DFT results

Task: estimate the DFT (r2SCAN) result for Ag<sub>3</sub>In<sub>3</sub>Sn<sub>2</sub> [#25] (under 1 GPa).
Answer: volume per atom 22.9 Å3/atom

Q: What does DFT-PBE give for LiInCl<sub>4</sub> [#166] (under 6 GPa)?
A: The volume per atom is 20.3 Å3/atom.

Task: estimate the SevenNet-0 (machine-learned potential) result for GeSc<sub>2</sub>SeTe<sub>3</sub> [#44].
Answer: volume per atom 28.1 Å3/atom

Q: What does SevenNet-l3i5 (machine-learned potential) give for Ca5OSe4 [I4/mmm]?
A: The volume per atom is 24.4 Å3/atom.

Task: estimate the rev-vdW-DF2 result for HfSnS<sub>2</sub>Se<sub>2</sub> [#6] (under 3 GPa).
Answer: volume per atom 22.9 Å3/atom

Task: estimate the rev-vdW-DF2 result for GeZrCSn [P3m1].
Answer: volume per atom 20.3 Å3/atom

Task: estimate the PET-OMat-S (machine-learned potential) result for Ni<sub>2</sub>Ga<sub>3</sub> [#164].
Answer: volume per atom 14.1 Å3/atom
Experiment gives it a volume of 13.89 Å³/atom (diffraction).

Task: estimate the r2SCAN+rVV10+SOC result for PbCdPF [#129].
Answer: volume per atom 19.8 Å3/atom

Task: estimate the PBE+D3 result for double perovskite Cs2AgInBr6 [Fm-3m].
Answer: volume per atom 34.8 Å3/atom

Q: What does DFT-PBEsol give for Ti<sub>2</sub>W<sub>3</sub>Cu [#5]?
A: The volume per atom is 15.3 Å3/atom.

Q: What does DFT-PBEsol give for La<sub>3</sub>Ta<sub>2</sub>N<sub>3</sub>O<sub>4</sub> [#119] (uniaxial [110] strain of -2.25%)?
A: The volume per atom is 13.8 Å3/atom.

Q: What does CHGNet 0.3.0 (machine-learned potential) give for TaWC<sub>2</sub> [#123] (+2.4% equibiaxial strain in (100))?
A: The volume per atom is 11.0 Å3/atom.

Task: estimate the SevenNet-l3i5 (machine-learned potential) result for NiMn [#38].
Answer: volume per atom 10.8 Å3/atom
In the lab, NiMn (P4/mmm) shows a volume of 11.89 Å³/atom (diffraction).

Q: What does DFT-PBEsol give for TaCrTiC [P-3m1] (at 15 GPa)?
A: The volume per atom is 12.2 Å3/atom.

Task: estimate the PET-OMAD-S (machine-learned potential) result for Zr<sub>4</sub>CN<sub>3</sub> [#166].
Answer: volume per atom 12.0 Å3/atom

Q: What does PET-OMat-S (machine-learned potential) give for ScNbCo2Sn2 [R3m]?
A: The volume per atom is 18.6 Å3/atom.

Q: What does PBE+D3(BJ) give for WMoS<sub>2</sub>Se<sub>2</sub> [#8]?
A: The volume per atom is 18.6 Å3/atom.

Task: estimate the PET-MAD-S 1.6 (machine-learned potential) result for GaAlO3 [R3c] (-1% biaxial strain in the (0001) plane).
Answer: volume per atom 8.9 Å3/atom

Q: What does DFT (LDA) give for LaYCu2Sb4 [P4mm] (-1.2% uniaxial strain along [100])?
A: The volume per atom is 22.6 Å3/atom.

Q: What does PET-MAD-S 1.6 (machine-learned potential) give for ordered Hf<sub>0.25</sub>Zr<sub>0.75</sub>S<sub>2</sub> [#115] (under 3 GPa)?
A: The volume per atom is 20.3 Å3/atom.

Task: estimate the GFN1-xTB (tight binding) result for Chevrel-phase Mo<sub>6</sub>PbS<sub>8</sub> (+2.4% equibiaxial strain in (0001)).
Answer: volume per atom 20.6 Å3/atom
In experiments on unstrained Mo6PbS8 (R-3), the volume is 18.63 Å³/atom (diffraction).

Task: estimate the PET-OMat-S (machine-learned potential) result for MnNiAsBr [#156].
Answer: volume per atom 19.9 Å3/atom

Task: estimate the SevenNet-0 (machine-learned potential) result for BaCaFeH6 [F-43m].
Answer: volume per atom 11.9 Å3/atom

Q: What does MACE-MPA-0 (machine-learned potential) give for Pb<sub>2</sub>CaFeO<sub>4</sub> [#47]?
A: The volume per atom is 16.4 Å3/atom.

Task: estimate the MACE-MPA-0 (machine-learned potential) result for MoCrO<sub>6</sub> [#38] (-1.5% equibiaxial strain in (001)) (remark: doubtful: it relaxed to a cell whose proportions differ from the given one's by over 8%).
Answer: volume per atom 15.9 Å3/atom

Q: What does PET-OMat-S (machine-learned potential) give for LiY<sub>3</sub>Pd<sub>2</sub>Cd<sub>2</sub> [#166]?
A: The volume per atom is 24.1 Å3/atom.

Task: estimate the SevenNet-0 (machine-learned potential) result for InI [#63] (under 3 GPa).
Answer: volume per atom 32.9 Å3/atom
In experiments on InI (Cmcm) at ambient pressure, the volume is 37.20 Å³/atom (diffraction).

Task: estimate the DFT-PBE result for TlAlAs<sub>2</sub> [#123].
Answer: volume per atom 22.8 Å3/atom

Q: What does PBEsol+D3(BJ) give for CuPt-ordered Ga<sub>0.5</sub>Al<sub>0.5</sub>As?
A: The volume per atom is 22.4 Å3/atom.

Q: What does SevenNet-0+D3(BJ) (machine-learned potential) give for ScAlO<sub>3</sub> [#140]?
A: The volume per atom is 9.5 Å3/atom.
Experimentally, ScAlO3 (Pnma) has a volume of 9.30 Å³/atom (283 K, diffraction).

Task: estimate the MACE-MPA-0 (machine-learned potential) result for AlB2P2N [P3m1] (remark: doubtful: it relaxed to a cell whose proportions differ from the given one's by over 8%).
Answer: volume per atom 11.0 Å3/atom

Task: estimate the PET-OMAD-S (machine-learned potential) result for Pb<sub>4</sub>SnSe<sub>5</sub> [#139].
Answer: volume per atom 28.0 Å3/atom